LiTiPt2 (Fm-3m) / DFT (PBEsol) / enthalpy of formation: -0.80 eV per atom
AgSbOSe (P3m1) / MACE-MPA-0 (machine-learned potential) (remark: without LO-TO splitting) / top zone-centre optical mode: 509 cm-1
Ru3Ir (P-6m2) / MACE-MPA-0 (machine-learned potential) / volume per atom: 14.0 Å³ per atom
Al₆P₅As (P3m1) / GFN1-xTB (tight binding) / lowest zone-center optical phonon frequency (negative if imaginary): 47.67 cm-1
HfZrAs3Se (P4mm), +1% biaxial strain in the (110) plane / DFT-LDA / cell length a: 3.741 Å / cell length c: 7.986 Å / density: 8.519 g/cm^3 / mean nearest-neighbor separation: 2.730 Å / smallest first-neighbour distance of hafnium: 2.781 Å / distance from Hf to its farthest first-shell neighbor: 2.833 Å
CdI2-type FeBr2 (P-3m1) / DFT-LDA / electronic DOS in a window of about ±0.2 eV centered on the Fermi energy: 0.829 states/eV per atom / mean Fermi velocity ⟨v_F⟩: 1.286 10⁵ m/s / spin polarization around the Fermi energy: -99.88 % / highest spin magnetic moment among all atomic sites: 3.311 μB; vs experimental value: ordered moment 4.2 μB (for Fe, 4.2 K)
Co₃NiSi₈ (Cmmm), (001)-plane biaxial strain: +1%, cell clamped out of plane / DFT-LDA / electronic DOS in a window of about ±0.4 eV centered on the Fermi energy: 0.272 states/eV per atom / strain energy E_s: 3.305 meV/atom / mean in-plane stress σ_∥ (positive = tensile): 4.342 GPa
Cu4SbAs (P4mm) / DFT (PBEsol) / theoretical electronic band gap: 0.00 eV
WS2 (P63/mmc), +1.5% uniaxial strain along [1-100], other dimensions held / PBE+D3(BJ) / hole effective mass (harmonic mean over directions): 0.614 m0 / strain energy E_s: 2.926 meV/atom / uniaxial normal stress (compression negative): 3.658 GPa; vs experimental value: WS2 (single-layer 2H, P63/mmc): hole mass 0.45 m_e (monolayer, doped, 85 K, ARPES)
MgPbGe₂N₄ (Cm), under an applied pressure of 5 GPa / PBE+D3 / volume per atom: 13.7 Å³ per atom
CuAlCr₄S₈ (F4̄3m), biaxially strained by -0.75% in the (001) plane / DFT (PBE) / lowest zone-center optical phonon frequency (negative if imaginary): 121.6 cm-1
W₄S₇Te (P3m1) / PET-OMAD-S+D3(BJ) (machine-learned potential) / volume per atom: 17.3 Å³ per atom